Simulation summary

LDA predicts that Cu2AlInSe4 (I-4, #82) has a Voigt–Reuss–Hill shear modulus of 27.71 GPa, a polycrystalline Young's modulus (Hill) of 73.75 GPa, a Poisson's ratio νH in the Hill approximation of 0.331, a longitudinal sound speed in the polycrystalline material of 4.478 km s⁻¹, a shear sound speed (polycrystalline) of 2.252 km s⁻¹ and a Debye characteristic temperature from elastic data of 267.4 K.
PET-OMat-S (machine-learned potential) gives In2PSb (P3m1, #156) a Voigt–Reuss–Hill shear modulus of 20.21 GPa, a polycrystalline Young's modulus (Hill) of 52.61 GPa, a C11 of 72.83 GPa, a C12 of 33.72 GPa, a C13 of 22.98 GPa and a C33 of 92.78 GPa.
PET-OMAD-S (machine-learned potential) gives TaV4 (C2/m, #12) a Voigt–Reuss–Hill shear modulus of 22.12 GPa, a polycrystalline Young's modulus (Hill) of 63.54 GPa, a Poisson's ratio νH in the Hill approximation of 0.436, a longitudinal sound speed in the polycrystalline material of 4.628 km s⁻¹, a shear sound speed (polycrystalline) of 1.553 km s⁻¹ and a Debye characteristic temperature from elastic data of 218.6 K.
PET-OMAD-S (machine-learned potential) predicts that NaLi3H4 (Pm-3m) has a Voigt–Reuss–Hill shear modulus of 22.38 GPa, a polycrystalline Young's modulus (Hill) of 56.38 GPa and a ΔE_mix vs. Fm-3m LiH and Fm-3m NaH of 59.33 meV per atom.
MACE-MPA-0 (machine-learned potential) gives MnNbAs2 (P-3m1) a Voigt–Reuss–Hill shear modulus of 60.34 GPa, a polycrystalline Young's modulus (Hill) of 145.1 GPa, a C11 of 117.8 GPa, a C12 of 27.19 GPa, a C13 of 86.76 GPa and a C33 of 191.9 GPa.
PET-OMAD-S (machine-learned potential) predicts that SnGeCSi9 (Cm, #8) has a Voigt–Reuss–Hill shear modulus of 48.37 GPa, a polycrystalline Young's modulus (Hill) of 122.6 GPa, a frequency of the highest optical mode at Γ in the computed cell of 649.6 cm-1, a Poisson's ratio νH in the Hill approximation of 0.268, an empirically estimated Vickers hardness of 7.304 GPa and a longitudinal sound speed in the polycrystalline material of 6.830 km s⁻¹.
PET-OMat-S+D3(BJ) (machine-learned potential) gives MgCd3Hg2Zn2Te8 (C2) a Voigt–Reuss–Hill shear modulus of 14.32 GPa, a polycrystalline Young's modulus (Hill) of 38.47 GPa, a frequency of the highest optical mode at Γ in the computed cell of 263.7 cm-1, a ΔE_mix vs. I-4 Cd2HgZnTe4 and I-4 Mg2HgZnTe4 of -0.153 meV per atom, a Poisson's ratio νH in the Hill approximation of 0.343 and a longitudinal sound speed in the polycrystalline material of 3.146 km s⁻¹.
EAM (force field) gives Pd3Ni (C2/c) a Voigt–Reuss–Hill shear modulus of 51.31 GPa, a polycrystalline Young's modulus (Hill) of 140.8 GPa, a Poisson's ratio νH in the Hill approximation of 0.372, a longitudinal sound speed in the polycrystalline material of 4.742 km s⁻¹, a shear sound speed (polycrystalline) of 2.141 km s⁻¹ and a Debye characteristic temperature from elastic data of 298.1 K.
MACE-MPA-0 (machine-learned potential) predicts that YNbO4 (P2/c, #13) has a Voigt–Reuss–Hill shear modulus of 59.61 GPa, a polycrystalline Young's modulus (Hill) of 156.9 GPa, a frequency of the highest optical mode at Γ in the computed cell of 756.2 cm-1, a Poisson's ratio νH in the Hill approximation of 0.317, a longitudinal sound speed in the polycrystalline material of 6.446 km s⁻¹ and a shear sound speed (polycrystalline) of 3.340 km s⁻¹.
MACE-MPA-0+D3(BJ) (machine-learned potential) gives In8Ga2PNAs8 (C2, #5) a Voigt–Reuss–Hill shear modulus of 21.84 GPa, a polycrystalline Young's modulus (Hill) of 58.73 GPa, a frequency of the highest optical mode at Γ in the computed cell of 420.1 cm-1 and a ΔE_mix vs. Imm2 In4GaPAs4 and Imm2 In4GaNAs4 of -8.221 meV per atom.
SevenNet-l3i5 (machine-learned potential) gives FeCo2Ni (P4/mmm, #123) a Voigt–Reuss–Hill shear modulus of 121.0 GPa, a polycrystalline Young's modulus (Hill) of 333.8 GPa, a C11 of 668.0 GPa, a C12 of 278.2 GPa, a C13 of 405.7 GPa and a C33 of 665.5 GPa.
MACE-MPA-0 (machine-learned potential) predicts that SnGeSi4O12 (C2, #5) has a Voigt–Reuss–Hill shear modulus of 64.46 GPa, a polycrystalline Young's modulus (Hill) of 160.4 GPa, a frequency of the highest optical mode at Γ in the computed cell of 1088 cm-1, a ΔE_mix vs. C2/c SnSi2O6 and C2/c GeSi2O6 of 6.615 meV per atom, a Poisson's ratio νH in the Hill approximation of 0.245 and a longitudinal sound speed in the polycrystalline material of 7.071 km s⁻¹.
Experiment gives InP (F-43m) a shear modulus of 34 GPa, a Young's modulus of 95 GPa (polycrystal), a C11 of 102.2 GPa (zinc-blende, single crystal, 298 K, average of three measurements, ultrasound velocity), a C12 of 56 GPa, a C44 of 45.6 GPa (298 K) and a Poisson's ratio of 0.36. WC gives InP a Voigt–Reuss–Hill shear modulus of 31.75 GPa, a polycrystalline Young's modulus (Hill) of 82.15 GPa, a C11 of 93.63 GPa, a C12 of 52.71 GPa, a C44 of 42.63 GPa and a Poisson's ratio νH in the Hill approximation of 0.294.
SevenNet-l3i5 (machine-learned potential) predicts that Hf5N5S2 (C2/m) has a Voigt–Reuss–Hill shear modulus of 70.32 GPa, a polycrystalline Young's modulus (Hill) of 183.4 GPa, a frequency of the highest optical mode at Γ in the computed cell of 693.6 cm-1, a Poisson's ratio νH in the Hill approximation of 0.304, a longitudinal sound speed in the polycrystalline material of 5.049 km s⁻¹ and a shear sound speed (polycrystalline) of 2.679 km s⁻¹.
PET-MAD-S 1.6 (machine-learned potential) gives Si4Ge2CSn (Pm, #6) a Voigt–Reuss–Hill shear modulus of 51.21 GPa, a polycrystalline Young's modulus (Hill) of 127.2 GPa, a frequency of the highest optical mode at Γ in the computed cell of 746.3 cm-1, a Poisson's ratio νH in the Hill approximation of 0.242, a longitudinal sound speed in the polycrystalline material of 6.031 km s⁻¹ and a shear sound speed (polycrystalline) of 3.518 km s⁻¹.
SevenNet-l3i5+D3(BJ) (machine-learned potential) gives MgZnF4 (I41md, #109) a Voigt–Reuss–Hill shear modulus of 40.93 GPa, a polycrystalline Young's modulus (Hill) of 108.0 GPa, a frequency of the highest optical mode at Γ in the computed cell of 504.3 cm-1, a ΔE_mix vs. P42/mnm MgF2 and P42/mnm ZnF2 of 3.029 meV per atom, a Poisson's ratio νH in the Hill approximation of 0.319 and a longitudinal sound speed in the polycrystalline material of 6.222 km s⁻¹.
PBEsol predicts that GaAl2P3 (P3m1, #156) has a Voigt–Reuss–Hill shear modulus of 48.14 GPa, a polycrystalline Young's modulus (Hill) of 121.8 GPa, a C11 of 160.0 GPa, a C12 of 54.70 GPa, a C13 of 44.68 GPa and a C33 of 169.5 GPa.
PBE predicts that YGa3O6 (R3, #146) has a Voigt–Reuss–Hill shear modulus of 62.72 GPa, a polycrystalline Young's modulus (Hill) of 166.4 GPa, a ΔE_mix vs. R-3c Y2O3 and R-3c Ga2O3 of 44.26 meV per atom, a Poisson's ratio νH in the Hill approximation of 0.326, a longitudinal sound speed in the polycrystalline material of 6.416 km s⁻¹ and a shear sound speed (polycrystalline) of 3.259 km s⁻¹.
PET-OMat-S+D3(BJ) (machine-learned potential) gives BiSbI6 (R3, #146) a Voigt–Reuss–Hill shear modulus of 7.11 GPa, a polycrystalline Young's modulus (Hill) of 17.63 GPa, a C11 of 25.51 GPa, a C12 of 6.25 GPa, a C13 of 5.38 GPa and a C33 of 17.84 GPa.
MACE-MPA-0 (machine-learned potential) gives Ga4AlAs5 (Cm, #8) a Voigt–Reuss–Hill shear modulus of 33.77 GPa, a polycrystalline Young's modulus (Hill) of 87.01 GPa, a Poisson's ratio νH in the Hill approximation of 0.288, an empirically estimated Vickers hardness of 5.100 GPa, a longitudinal sound speed in the polycrystalline material of 4.866 km s⁻¹ and a shear sound speed (polycrystalline) of 2.655 km s⁻¹.
PET-MAD-S 1.6 (machine-learned potential) predicts that NbMoN2 (P3m1) has a Voigt–Reuss–Hill shear modulus of 183.4 GPa, a polycrystalline Young's modulus (Hill) of 446.1 GPa, a C11 of 454.3 GPa, a C12 of 151.0 GPa, a C13 of 143.7 GPa and a C33 of 581.4 GPa.
PET-MAD-S 1.6 (machine-learned potential) predicts that TaNbN2 (Pmm2) has a Voigt–Reuss–Hill shear modulus of 214.6 GPa, a polycrystalline Young's modulus (Hill) of 510.7 GPa and a Poisson's ratio νH in the Hill approximation of 0.190.
PBEsol gives spinel Y2MgS4 (Fd-3m) a Voigt–Reuss–Hill shear modulus of 23.33 GPa, a polycrystalline Young's modulus (Hill) of 62.66 GPa, a C11 of 88.02 GPa, a C12 of 55.61 GPa, a C44 of 29.79 GPa and a Poisson's ratio νH in the Hill approximation of 0.343.
PBEsol gives Ag4I3Br (Pm-3m, #221) a Voigt–Reuss–Hill shear modulus of 13.46 GPa, a polycrystalline Young's modulus (Hill) of 36.95 GPa, a frequency of the highest optical mode at Γ in the computed cell of 116.5 cm-1, a ΔE_mix vs. Fm-3m AgBr and Fm-3m AgI of 4.335 meV per atom, a Poisson's ratio νH in the Hill approximation of 0.373 and a longitudinal sound speed in the polycrystalline material of 3.045 km s⁻¹.
MACE-MPA-0 (machine-learned potential) gives YScTa2O8 (P2, #3) a Voigt–Reuss–Hill shear modulus of 53.11 GPa, a polycrystalline Young's modulus (Hill) of 141.9 GPa, a frequency of the highest optical mode at Γ in the computed cell of 791.0 cm-1, a ΔE_mix vs. P2/c ScTaO4 and P2/c YTaO4 of 14.49 meV per atom, a Poisson's ratio νH in the Hill approximation of 0.336 and a longitudinal sound speed in the polycrystalline material of 5.608 km s⁻¹.
LDA gives Ag2InGaTe4 (I-4, #82) a Voigt–Reuss–Hill shear modulus of 16.78 GPa, a polycrystalline Young's modulus (Hill) of 45.74 GPa, a ΔE_mix vs. I-42d AgInTe2 and I-42d AgGaTe2 of 1.328 meV per atom, a Poisson's ratio νH in the Hill approximation of 0.363, a longitudinal sound speed in the polycrystalline material of 3.551 km s⁻¹ and a shear sound speed (polycrystalline) of 1.648 km s⁻¹.
PET-OMat-S+D3(BJ) (machine-learned potential) gives LiAg3Cl4 (C2/m) a Voigt–Reuss–Hill shear modulus of 10.31 GPa and a polycrystalline Young's modulus (Hill) of 28.69 GPa.
MACE-MPA-0 (machine-learned potential) gives Mg4CdS5 (R3m, #160) a Voigt–Reuss–Hill shear modulus of 18.28 GPa, a polycrystalline Young's modulus (Hill) of 49.40 GPa, a C11 of 86.47 GPa, a C12 of 43.42 GPa, a C13 of 37.02 GPa and a C33 of 91.27 GPa.
SevenNet-l3i5+D3(BJ) (machine-learned potential) gives Ba3SrSn4O8 (P1, #1) a Voigt–Reuss–Hill shear modulus of 22.64 GPa, a polycrystalline Young's modulus (Hill) of 58.36 GPa, a frequency of the highest optical mode at Γ in the computed cell of 481.4 cm-1, a ΔE_mix vs. P21/c BaSnO2 and P21/c SrSnO2 of 4.434 meV per atom, a Poisson's ratio νH in the Hill approximation of 0.289 and a longitudinal sound speed in the polycrystalline material of 3.578 km s⁻¹.
PBEsol predicts that AlGaI6O18 (P3, #143) has a Voigt–Reuss–Hill shear modulus of 21.76 GPa, a polycrystalline Young's modulus (Hill) of 55.25 GPa, a frequency of the highest optical mode at Γ in the computed cell of 794.0 cm-1, a ΔE_mix vs. P63 AlI3O9 and P63 GaI3O9 of -0.036 meV per atom, a Poisson's ratio νH in the Hill approximation of 0.269 and a longitudinal sound speed in the polycrystalline material of 3.630 km s⁻¹.
SevenNet-0 (machine-learned potential) predicts that SrCaPt2Cd (Imm2, #44) has a Voigt–Reuss–Hill shear modulus of 18.32 GPa and a polycrystalline Young's modulus (Hill) of 50.46 GPa.
SevenNet-0 (machine-learned potential) gives SrY2B2O7 (R32, #155) a Voigt–Reuss–Hill shear modulus of 12.71 GPa, a polycrystalline Young's modulus (Hill) of 35.67 GPa, a C11 of 85.40 GPa, a C12 of 51.75 GPa, a C13 of 45.33 GPa and a C33 of 96.73 GPa.